Ag2MoO4 (Fd-3m): calculated and measured properties

Formation energy. Calculations give -1.326 eV/atom with BLYP, -1.294 eV/atom with r2SCAN0, -1.314 eV/atom with r2SCAN, -1.508 eV/atom with LAK, -1.337 eV/atom with optB88-vdW, -1.227 eV/atom with PBE+U, -1.304 eV/atom with r2SCANh, -1.243 eV/atom with rev-vdW-DF2, -1.171 eV/atom with vdW-DF-cx, -1.166 eV/atom with HSEsol, -1.5 eV/atom with vdW-DF2, -1.246 eV/atom with optB86b-vdW, -1.146 eV/atom with PBEsol and -1.168 eV/atom with PBE. Experiment gives -840.6 kJ/mol, or -1.245 eV/atom (formation enthalpy, 298.15 K) and -200.5 kcal/mol, or -1.242 eV/atom (formation enthalpy, 298 K).

Static dielectric constant. Calculations give 9.69 with r2SCAN0, 9.43 with r2SCAN+rVV10, 10 with r2SCAN, 16.7 with revPBE, 13.4 with PBE+U, 13.1 with PBE, 10.5 with HSEsol, 10.5 with LDA, 9.61 with r2SCAN+D4, 11.3 with PBEsol, 18.7 with RPBE, 13 with B3LYP, 11.9 with HSE06 and 11.7 with PBE0. Experiment gives 8.1 (polycrystal, microwave permittivity).

Volume. Calculations give 14.78 Å³/atom with HSE06, 14.16 Å³/atom with vdW-DF-cx, 14.98 Å³/atom with PBE, 13.98 Å³/atom with PBEsol, 14.11 Å³/atom with r2SCAN+U+rVV10, 13.32 Å³/atom with LDA, 15.34 Å³/atom with B3LYP, 13.96 Å³/atom with PET-OMAD-S (machine-learned potential), 14.74 Å³/atom with PBE0, 14.59 Å³/atom with the RPA on the volume (on PBEsol's orbitals), 14.8 Å³/atom with rVV10, 14.31 Å³/atom with revTPSS, 15.48 Å³/atom with BEEF-vdW and 14.35 Å³/atom with r2SCAN. Measurements give 14.45 Å³/atom (298 K, diffraction).

Lattice constant a. Calculations give 9.506 Å with B3LYP, 9.298 Å with r2SCAN, 9.3 Å with r2SCANh, 9.381 Å with PBE0, 9.267 Å with AM05, 9.069 Å with LDA, 9.431 Å with PBE, 9.231 Å with HSEsol, 9.392 Å with rVV10, 9.257 Å with r2SCAN+D4, 9.62 Å with vdW-DF2, 9.218 Å with PBEsol, 9.306 Å with optB86b-vdW and 9.385 Å with HSE06. Measurements give 9.28 Å (H1_1 (spinel type), diffraction), 9.318 Å (β, cubic spinel) and 9.26 Å (spinel).

Highest zone-center phonon (calculated without LO-TO splitting). Calculations give 838 cm⁻¹ with PBEsol, 848 cm⁻¹ with PET-MAD, harmonic, on a structure that the potential relaxed and DFT didn't, 866 cm⁻¹ with r2SCAN, 842 cm⁻¹ with LDA, 830 cm⁻¹ with revPBE, 829 cm⁻¹ with BEEF-vdW, 918 cm⁻¹ with PBE0, 915 cm⁻¹ with HSE06, 832 cm⁻¹ with PBE, 799 cm⁻¹ with vdW-DF2, 937 cm⁻¹ with r2SCAN0, 897 cm⁻¹ with r2SCANh, 866 cm⁻¹ with r2SCAN, harmonic and 867 cm⁻¹ with r2SCAN+rVV10. Measurements give 872 cm⁻¹ (powder, 295 K, micro-Raman) and 873 cm⁻¹ (powder, micro-Raman).

Density. Calculations give 6.32 g/cm³ with r2SCAN+U+rVV10, 6.03 g/cm³ with HSE06, 5.94 g/cm³ with PBE, 6.32 g/cm³ with r2SCAN+rVV10, 6.2 g/cm³ with r2SCAN+U, 6.34 g/cm³ with HSEsol, 6.11 g/cm³ with derived from the RPA on the volume (on PBEsol's orbitals) and 6.21 g/cm³ with r2SCAN. Measurements give 6.18 g/cm³ (cubic, 298 K) and 6.179 g/cm³ (spinel (H1_1)).

Band gap. Calculations give 3.10 eV with PBEsol with ACBN0's U's, on the r2SCAN structure, 4.37 eV with PBE0, 2.56 eV with LAK, 2.94 eV with mBJ, 1.82 eV with PBEsol, 1.94 eV with PBE, 3.52 eV with HSEsol, 2.33 eV with SCAN, 1.98 eV with BLYP, 2.88 eV with HLE17, on the r2SCAN structure, 4.41 eV with HISS, on the r2SCAN structure, 3.60 eV with HSE06, 1.79 eV with LDA and 2.37 eV with r2SCAN with its own U and V, on the r2SCAN structure. In the lab it is 3.38 eV (optical gap, the highest of five samples, the lowest being 3.30 eV, at an unstated temperature, by diffuse reflectance, on a powder).